Simulation summary

Y$_2$Zn$_2$Tl in P4/mbm by HSEsol → calculated band-gap energy 0.00 eV
HfNi$_6$Ge$_6$ in P6/mmm by HSE06 hybrid DFT → DOS within ~0.4 eV of E$_F$ 0.394 states/eV per atom
FeCo3Pd3 in Imm2, at 8 GPa by DFT (PBEsol) → a 2.610 Å, lattice constant b 3.503 Å, unit-cell edge length c 18.48 Å, crystal density 10.85 g/cm^3, average nearest-neighbor distance 2.462 Å, shortest Co–neighbor distance in the first coordination shell 2.330 Å
Pt$_2$Ga in P6$_3$/mmc by r2SCAN meta-GGA → mean atomic volume 15.0 Å³ per atom [measured: Pt2Ga (Pmma): volume = 14.67 Å³/atom (diffraction)]
CrIrTe in Cmcm, P = 4 GPa by vdW-DF3-opt1 → DOS within ~0.2 eV of E$_F$ 0.418 states/eV per atom
MoRh$_8$ in I4/mmm, -3% biaxial strain parallel to (001) by WC → DOS within ~0.2 eV of E$_F$ 1.032 states/eV per atom
ScPd$_2$Li in Fm$\bar{3}$m by r2SCAN meta-GGA → crystal density 6.974 g/cm^3, average nearest-neighbor distance 2.736 Å, a 6.318 Å, mean Li-site bond distance (CN = 8) 2.736 Å
SrSbVO$_5$ in P$\bar{1}$, -3% biaxial strain parallel to (100) by DFT (PBEsol) → CBM effective mass 2.82 m0
YTe in P63/mmc by SCAN (remark: doubtful) → DOS within ~0.2 eV of E$_F$ 0.425 states/eV per atom
FeMn$_2$PtNi$_4$ in Pmmm by DFT (PBEsol) (remark: not the ground state; doubtful: it relaxed to a cell whose proportions differ from the given one's by over 8%) → formation energy -0.08 eV/atom
NiAg2Al3 in P3m1 by MACE-MPA-0 (machine-learned potential) → elastic stiffness coefficient c$_{44}$ 25.56 GPa, ν$_H$ 0.352, polycrystalline longitudinal elastic wave velocity v$_l$ 4.518 km s⁻¹, v$_t$ (polycrystal) 2.158 km s⁻¹, θ$_D$^el 289.4 K
Cu$_2$RhAl$_3$ in P4/mmm by r2SCAN meta-GGA → mean atomic volume 13.0 Å³ per atom
Sc$_2$S$_2$Se in Immm by DFT (PBEsol) → formation energy -1.87 eV/atom
BaLi$_2$Si in P6$_3$/mmc by HSEsol → calculated band-gap energy 0.00 eV
half-Heusler ZrPdPb by DFT (PBEsol) → direction-averaged hole mass m$_h$ (harmonic mean) 0.506 m0, arithmetic mean of the Voigt and Reuss shear moduli 52.86 GPa, Hill Young's modulus E$_H$ 138.5 GPa, elastic stiffness coefficient c$_{11}$ 182.9 GPa, elastic stiffness coefficient c$_{12}$ 91.24 GPa
InGa$_3$P$_4$ in P$\bar{4}$m2, at the lattice parameters of InAl$_3$P$_4$ by DFT-LDA (remark: doubtful) → CBM effective mass 0.09 m0
Ag3Al5 in Cm by PET-MAD-S 1.6 (machine-learned potential) → lowest zone-center optical phonon frequency (negative if imaginary) 64.27 cm-1
Hf3ZrS7Se in P3m1 by B3PW91 → threshold energy for strong absorption (10 per micrometer) 2.910 eV, reflectivity at 589 nm 25.44 %, refractive index at 589 nm 3.035, extinction coefficient at 589 nm 0.000, refractive index at 193 nm 2.915, extinction coefficient at 193 nm 1.273
CaPdCuGa2 in I-4m2, at 7.5 GPa by r2SCAN meta-GGA → a 4.036 Å, unit-cell edge length c 10.38 Å, crystal density 6.865 g/cm^3, average nearest-neighbor distance 2.570 Å, shortest Pd–neighbor distance in the first coordination shell 2.435 Å, largest Pd–ligand distance in the first coordination shell 2.435 Å
Mg2ScN in R-3m by BEEF-vdW → B$_0$ 61 GPa
Ni$_2$AgSn$_2$ in P3m1 by DFT-LDA → DOS within ~0.2 eV of E$_F$ 0.365 states/eV per atom
magnesium metagermanate in Pbca, -2.25% biaxial (001) strain at constant perpendicular cell length by HSE06 hybrid DFT → lowest zone-center optical phonon frequency (negative if imaginary) 57.59 cm-1
C2H2N2S in Pnma by r2SCAN+D3(BJ) → a 9.779 Å, lattice constant b 6.036 Å, unit-cell edge length c 6.631 Å, crystal density 1.461 g/cm^3, average nearest-neighbor distance 1.191 Å, shortest H–neighbor distance in the first coordination shell 1.017 Å
CuV$_2$Si$_2$ in P4/mbm by r2SCAN+rVV10 → formation energy -0.29 eV/atom